Simulation summary

* CaPd$_2$AuAs [P4/nmm]: r2SCAN meta-GGA bulk modulus B 103 GPa
* Cs$_5$S$_2$Cl [I4/mcm]: HSE06 under pressure (with r2SCAN+rVV10's cells and pressures) HSE06 minimum direct gap deformation potential dE_g^dir/d ln V -4.42 eV
* GeH$_2$Br$_2$ (dibromogermane) [C2/c]: rev-vdW-DF2 mean atomic volume 24.8 Å³ per atom
* VMnB$_2$ [P2$_1$/m]: r2SCAN meta-GGA density 6.03 g/cm3, E$_{compound}$ − E$_{competing}$ phases 75 meV/atom, E$_{coh}$ 5.69 eV per atom, DOS at the Fermi level 0.43 per eV per atom
* EuCO$_3$ (europium(II) carbonate) [Pmmn]: r2SCAN meta-GGA largest local moment 6.80 Bohr magnetons, magnetization 1.42 T, lowest energy among non-FM spin configurations, referenced to FM 2 meV per magnetic atom
* ICl (iodine monochloride) [P2$_1$/c]: r2SCAN+D4 formation energy per atom -0.24 eV per atom [observed: formation enthalpy = -8 kcal/mol, or -0.173 eV/atom (298 K)]
* Y$_4$CdSi$_3$O$_{13}$ [P6$_3$]: r2SCAN meta-GGA density 4.95 g/cm3, E$_{coh}$ 6.62 eV per atom
* beta-Zn2V2O7 [C2/m]: DFT (PBE) total magnetic moment per atom 0.00 μ_B/atom
* ZrCoB$_4$ [Cmmm], nonmagnetic calculation: r2SCAN meta-GGA density 6.15 g/cm3, E$_{coh}$ 6.50 eV per atom, DOS at the Fermi level 0.41 per eV per atom
* K2Se [Pnma]: r2SCAN+rVV10 mean atomic volume 33.2 Å³ per atom [observed: K2Se (Fm-3m): volume = 37.69 Å³/atom (diffraction)]
* Sr$_8$Mn$_2$As$_2$O$_7$ [R$\bar{3}$m]: r2SCAN meta-GGA mean atomic volume 18.5 Å³ per atom
* Li2CrTiO4 [Imma]: r2SCAN+U formation energy per atom -2.62 eV per atom
* Fe$_2$CoIr [P4/mmm]: r2SCAN meta-GGA largest local moment 3.25 Bohr magnetons, magnetization 2.12 T, unsigned degree of spin polarisation at E$_F$ 63 %, lowest energy among non-FM spin configurations, referenced to FM 15 meV per magnetic atom
* Cs2ScInF6 [Fm-3m]: HSE06 hybrid DFT computed E$_g$ (direct) 5.23 eV
* Fe$_3$Co$_2$Ni$_9$P$_7$ [P$\bar{6}$], double counting: fixed, kelvin: 600: PBEsol+DMFT at 600 K with a fixed double counting magnetic-ion contribution to the states at the poorer edge of the DMFT gap (0 if there is no gap or a wide band sets it) 0.0 %
* Ac$_3$AgGeS$_7$ [P6$_3$]: HSE06 hybrid DFT total magnetic moment per atom 0.00 μ_B/atom